Task: estimate the DFT-PBE result for TiNbGe2Si2 (space group C2, No. 5) ((100) biaxial strain, ε = +1.6%).
Answer: volume 16 Å³ per atom

Q: What does DFT-r2SCAN give for Sc2BN3 (space group P-3m1, No. 164) (remark: without LO-TO splitting)?
A: The highest zone-center phonon frequency is 766 cm⁻¹.

Q: What does DFT-PBEsol give for ordered WGe0.2Si1.8 (space group Imm2, No. 44) (-3.6% [010] uniaxial strain, lateral dimensions fixed)?
A: The mean distance to the nearest neighbour is 2.575 Å, the shortest distance from W to its first shell of neighbours is 2.559 Å and the longest distance from W to its first shell of neighbours is 2.672 Å.

Q: What does DFT-PBEsol give for Mn2CoNi (space group Pmmm, No. 47) (8 GPa)?
A: The net magnetic moment is 0.0 μB per atom.

Q: What does DFT-PBEsol give for PbCdGeTe4 (space group I-4)?
A: The volume is 36 Å³ per atom.

Task: estimate the DFT-PBEsol result for Fe2Co3Pt3 (space group P-4m2) (+1.5% shear strain between [001] and [100]).
Answer: net magnetic moment 1.5 μB per atom

Task: estimate the DFT-PBE result for B2 rubidium bromide.
Answer: volume 37 Å³ per atom
As measured, RbBr (Fm-3m) has a volume of 40.65 Å³/atom (diffraction).

Task: estimate the DFT-PBEsol result for zirconium carbide (ZrC) (space group P63mc, No. 186) ((0001) biaxial strain, ε = -3%).
Answer: hole mass (harmonic mean over directions) 0.960 m_e, energy relative to the unstrained cell 15.02 meV/atom and mean in-plane stress, positive in tension -5.301 GPa

Q: What does PET-OMat-S (machine-learned potential) give for MnCoAlSn (space group F-43m, No. 216) (remark: without LO-TO splitting)?
A: The highest zone-center phonon frequency is 269 cm⁻¹.

Task: estimate the DFT-PBEsol result for M'-YTaO4 (space group P2/c).
Answer: shortest distance from O to its first shell of neighbours 1.876 Å and longest distance from O to its first shell of neighbours 1.983 Å

Q: What does DFT-PBEsol give for ordered Ga0.5Al1.5O3 (space group R3, No. 146) (+2% uniaxial strain parallel to [0001])?
A: The mean electron effective mass is 0.37 electron masses.

Task: estimate the PET-OMAD-S (machine-learned potential) result for Ti2HfCN2 (space group P3m1) (+3% uniaxial strain along [0001]).
Answer: energy relative to the unstrained cell 9.791 meV/atom and uniaxial stress, positive in tension 10.32 GPa

Task: estimate the DFT (LDA) result for tetragonal BTO (space group P4mm, No. 99).
Answer: lowest optical phonon at the zone centre (negative if imaginary) -95.69 cm⁻¹

Task: estimate the DFT-PBEsol result for Sr2ZrSnO6 (space group P4mm, No. 99).
Answer: energy relative to the Pmm2 structure 0.11 meV/atom

Task: estimate the PBE0@PBE result for Na2Bi2S3Te (space group Cm) (+1.6% uniaxial strain along [100]).
Answer: computed smallest direct gap 2.566 eV

Task: estimate the DFT (LDA) result for PtPdFe2 (space group Pmmm).
Answer: density of states within about 0.2 eV of the Fermi level 0.703 states/eV per atom, mean Fermi velocity 4.163 10⁵ m/s, spin polarisation near the Fermi level -48.67 % and largest spin moment on one atom 2.909 μB